Calculated properties

trigonal Mg3SnSi2N6 (space group P31m, #157), +2% biaxial strain in the (11-20) plane; HSE06@PBE; calculated smallest direct gap 1.450 eV
TiAs (space group Fm-3m), -4.5% biaxial strain in the (001) plane, other dimensions held; WC; density of states within about 0.2 eV of the Fermi level 0.657 states/eV per atom; mean Fermi velocity 4.941 10⁵ m/s; energy relative to the unstrained cell 88.25 meV/atom; mean in-plane stress, positive in tension -20.89 GPa
rhombohedral InAlO3 (space group R-3c, #167); LDA (remark: doubtful: it includes the strain energy of another functional's geometry); energy of formation -2.57 eV/atom
Zn2HgS2Se (space group Cm); PBE; energy of formation -0.55 eV/atom
rhombohedral HfTaV4 (space group R-3m, #166), -3% biaxial strain in the (11-20) plane; PET-MAD-S 1.6 (machine-learned potential); volume 15.2 Å³/atom
HfPtS4 (space group P2/m), -3% uniaxial strain along [001]; PBE+D3(BJ); lattice constant a 5.685 Å; lattice constant b 3.607 Å; lattice constant c 5.685 Å; density 7.161 g/cm³; mean distance to the nearest neighbour 2.438 Å; shortest distance from Pt to its first shell of neighbours 2.417 Å
monoclinic NbSe2Br2 (space group C2/m, #12); r²SCAN+D3(BJ)-ATM; hole mass (harmonic mean over directions) 1.706 m_e
hexagonal Hg3PAs (space group P-6m2, #187); optB88-vdW; volume 27.9 Å³/atom
tetragonal Ba2CuWO6 (space group P4/mmm, #123), P4/mmm order with 33% unlike pairs; PBE; density of states within about 0.4 eV of the Fermi level 0.137 states/eV per atom
monoclinic ordered W0.4Mo0.6 (space group C2/m, #12); r²SCAN; lattice constant a 9.999 Å; lattice constant b 3.160 Å; lattice constant c 7.071 Å; density 13.78 g/cm³; mean distance to the nearest neighbour 2.735 Å; β of the conventional cell 135.0 °
tetragonal Cu2NiO3 (space group P4_2/mmc, #131); PBE; density of states within about 0.4 eV of the Fermi level 0.634 states/eV per atom; shear modulus (Hill average) 29.61 GPa; Young's modulus (Hill average) 83.50 GPa; elastic constant C11 216.1 GPa; elastic constant C12 81.38 GPa; elastic constant C13 129.9 GPa
orthorhombic CdZnGeO4 (space group Pmc2_1, #26); CHGNet 0.3.0 (machine-learned potential); volume 11.1 Å³/atom
tetragonal LaBiAl2O6 (space group I-42m, #121); BLYP; calculated smallest direct gap 2.737 eV
KLaTi2O6 (space group Amm2); r²SCAN; mean electron mass 0.69 m_e
tetragonal PVO3 (space group P4mm, #99), at 5 GPa; RPBE; net moment 0.24 μB/atom
rhombohedral CrNbCN (space group R3m, #160); PBE; largest spin moment on one atom 2.094 μB
orthorhombic VWSi4 (space group F222, #22); MACE-MPA-0 (machine-learned potential); volume 13.1 Å³/atom
YScAlN3 (space group P3m1), +1.2% uniaxial strain along [1-100]; LDA; lattice constant a 3.182 Å; lattice constant c 7.638 Å; density 5.072 g/cm³; mean distance to the nearest neighbour 2.187 Å; shortest distance from Y to its first shell of neighbours 2.326 Å; longest distance from Y to its first shell of neighbours 2.339 Å
A15 Nb3Sb, -1.6% biaxial strain in the (001) plane; PBEsol; calculated band gap 0.00 eV; vs expt.: unstrained Nb3Sb (Pm-3n): band gap 0 eV (a metal, no gap)
rhombohedral LuInGa2O6 (space group R3, #146); MACE-MPA-0 (machine-learned potential); energy of formation -2.35 eV/atom
cubic Pt3Ag (space group Pm-3m, #221), on the lattice of Pt3Sn; r²SCAN; mean distance to the nearest neighbour 2.849 Å; mean distance from the Ag site to its 12 nearest neighbours 2.849 Å
tetragonal Sr2ZrSnO6 (space group I4/m, #87); HSE06@PBE; calculated band gap 6.05 eV
NiAs-type NiBi, +2% uniaxial strain along [0001], other dimensions held; LDA; lowest optical phonon at the zone centre (negative if imaginary) 93.93 cm⁻¹
monoclinic Mg4ZrSiO8 (space group C2/m, #12); rigid-ion Morse (force field); shear modulus (Hill average) 62.50 GPa; Young's modulus (Hill average) 163.9 GPa; Poisson's ratio (Hill average) 0.311; longitudinal speed of sound in a polycrystal 7.873 km/s; transverse speed of sound in a polycrystal 4.123 km/s; elastic Debye temperature 615.3 K